At the r²SCAN level, CaMgPt2Si2 (space group P-3m1) shows a CIELAB lightness L* of 84, a colour parameter a* of -3, a b* of 24 and a CIELAB chroma C* of 24. At the r²SCAN level, Ca₁₂MgAg₆ (space group Im3̄, cubic) shows an electronic density of states at the Fermi level N(EF) of 0.87 per eV per atom. At the r2SCAN+rVV10 level, MgGaBi (space group Pnma) shows a volume of 25 Å3/atom. According to r²SCAN, FeNiP (space group P4/nmm, tetragonal) has a d(log moment)/d(log volume) of 3.16 and a B of 159 GPa. According to r²SCAN, Ca2Mg2As2O (space group I4/mmm) has a mh* (ab plane) of 0.40 m_e and an effective hole mass along the crystallographic c axis of 4.7 m_e. At the r²SCAN level, La₃Si₂O (space group C2/c, monoclinic) shows a CIELAB lightness L* of 73, a colour parameter a* of -3, a b* of 1 and a CIELAB chroma C* of 3. According to r²SCAN, Co2Ni6Ir (space group C2/m) has a ΔHf of 0.0 eV per atom. According to r²SCAN, Sc5PTe4 (space group R-3m) has a volume of 24 Å3/atom. According to r²SCAN, BaMgSi₂ (space group Pnma, orthorhombic) has a Ba 5d projected DOS at the Fermi level (states/eV per Ba atom) of 0.25 and a Si 3p projected DOS at the Fermi level (states/eV per Si atom) of 0.18. According to r²SCAN, Sr2Pt2In (space group C2/c) has a DOS at the Fermi level (SOC included) of 0.35 per eV per atom. At the r²SCAN level, Ra₂YIrO₆ (space group Fm3̄m, cubic) shows a magnitude of the Ir spin magnetic moment with spin-orbit coupling of 0.77 Bohr magnetons and a spin contribution to the total magnetic moment with SOC of 1.82 μB per formula unit. At the r2SCAN+rVV10 shifted to the HSE06 gap level, K₂NbBr₄F₂ (space group C2/m, monoclinic) shows a calculated absorption edge offset above Eg of 0.46 eV, a direct absorption edge (α = 10 μm⁻¹) of 3.13 eV, an α_direct at λ = 589 nm of 0.00 per μm and an ideal solar conversion efficiency of a 0.5 micron thick PV cell without phonon-assisted absorption of 1.6 %. According to r²SCAN, CaTa₂O₃(PO₄)₂ (space group C2/c, monoclinic) has a Pugh's ratio B/G of 1.73, a compressional wave velocity of 5.88 km s⁻¹, a transverse elastic wave velocity vt of 3.36 km s⁻¹, a mean acoustic wave velocity of 3.73 km s⁻¹, a Debye temperature θD of 471 K and a κ_min of 1.3 W/(m K). At the r²SCAN level, Ta6Mn5Fe (space group Immm) shows an electronic density of states at the Fermi level N(EF) of 0.45 per eV per atom. At the r²SCAN level, NaYO2 (space group R-3m) shows a volume of 14 Å3/atom. As measured, NaYO2 (C2/c) has a volume of 13.62 Å³/atom (diffraction). At the r²SCAN level, ThNiIn (space group P6̄2m, hexagonal) shows a R(450 nm) of 55 %, a R(550 nm) of 58 %, a R(633 nm) of 60 % and a R(650 nm) of 59 %. According to r²SCAN, Pd₇CuSb₂ (space group I4/mmm, tetragonal) has a bare Drude plasma energy of 5.08 eV, a minimum unscreened plasma energy over polarizations of 4.66 eV, a localized surface plasmon resonance quality factor −ε1/ε2 at 633 nm of 0.32, a solar energy absorption of an opaque layer of 35 %, a visible light transmittance of a 10 nm film of 27 % and a width of the hyperbolic frequency range of 0.00 eV. According to HSE06, K₂TbTmO₄ (space group P2/m, monoclinic) (remark: 4f levels left out) has a calculated minimum vertical gap between the valence and conduction bands of 5.55 eV. According to r²SCAN, CaSnV2O8 (space group C2/m) has a Pugh's ratio B/G of 1.72, a compressional wave velocity of 5.59 km s⁻¹, a transverse elastic wave velocity vt of 3.20 km s⁻¹, a mean acoustic wave velocity of 3.55 km s⁻¹, a Debye temperature θD of 438 K and a κ_min of 1.1 W/(m K). At the r2SCAN+U level, spinel cadmium ferrite shows a mean Bader atomic volume of cadmium of 16.5 Å3, a mean Bader atomic volume of iron of 7.8 Å3 and a mean Bader atomic volume of oxygen of 12.8 Å3. At the r²SCAN level, TiV₂Mo₃B₄ (space group Amm2, orthorhombic) shows a bare plasma frequency ωpl of 3.23 eV, a square root of the mean-square Fermi velocity of 3.91 ×10⁵ m/s, a figure of merit ρ0λ of 19.4 ×10⁻¹⁶ Ω m², a lowest plasma frequency ωp of 3.09 eV, a plasma frequency along the direction where it is highest of 3.36 eV and a resistivity–mean free path product along the best axis of 17.2 ×10⁻¹⁶ Ω m². At the r²SCAN level, SrNi₂GeAs (space group I4mm, tetragonal) shows a CIELAB lightness L* of 75, a colour parameter a* of -1, a b* of 12 and a CIELAB chroma C* of 12. At the r²SCAN level, Nb13Au3 (space group Pmmm) shows a width of the hyperbolic frequency range of 0.00 eV and an average imaginary part of the interband relative permittivity (800–2500 nm) of 74. At the r²SCAN level, Ca₂LaRh₉ (space group R3̄m, rhombohedral) shows a 5d orbital population per La atom (occupied states) of 2.1, a La 5d-band center vs. EF (occupied states) of -2.62 eV, a 4f orbital population per La atom (occupied states) of 0.2, a La 4f-band center vs. EF (occupied states) of -1.74 eV, a 4d orbital population per Rh atom (occupied states) of 8.3 and a Rh 4d-band center vs. EF (occupied states) of -2.36 eV. According to r2SCAN with spin–orbit coupling, Zn3(PO4)2·8H2O (space group C2/m) has an electronic band gap at the r2SCAN+SOC level of 4.87 eV. At the r²SCAN level, Li₂AgRuF₈ (space group Cmmm, orthorhombic) shows an electric field gradient Vzz at Ru of 11.1 ×10²¹ V/m², a ηQ(Ru) of 0.16, an absolute value of the nuclear quadrupole coupling constant of ruthenium of 123 MHz and a highest-frequency Ru NQR line of 36.8 MHz. At the r²SCAN level, Cs₂TlScF₆ (space group Fm3̄m, cubic) shows an energy separation between the two highest valence bands of 1.84 eV. At the r²SCAN level, ZrCr₂Al₄ (space group I4/mmm, tetragonal) shows a d(log moment)/d(log volume) of 1.24 and a B of 106 GPa. According to r²SCAN, Ba₂Eu₂ZnPtO₈ (space group Pnma, orthorhombic) has a hole effective mass along b of 4.9 m_e, an effective mass of holes in the a direction of 14 m_e and an effective hole mass along the crystallographic c axis of 50 m_e. At the r2SCAN+rVV10 level, Hg₁₁Ga₄P₄Cl₁₆ (space group C2/m, monoclinic) shows an energy above hull (E_hull) of 0.0 meV per atom, a cohesive energy of the solid of 2.46 eV per atom, a density of 5.24 g cm⁻³ and a formation energy per atom including spin-orbit coupling of -0.880 eV per atom. According to r²SCAN, Rb₂Sn₄O₇ (space group P1̄, triclinic) has a distance between the nearest tin and oxygen atoms of 2.04 angstrom and a distance between the nearest rubidium and oxygen atoms of 2.84 angstrom. According to r²SCAN, La2Pt4CuSn3 (space group P-4m2) has a mean Bader atomic volume of lanthanum of 22.5 Å3, a mean Bader atomic volume of platinum of 25.1 Å3, a mean Bader atomic volume of copper of 14.5 Å3 and a mean Bader atomic volume of tin of 19.2 Å3.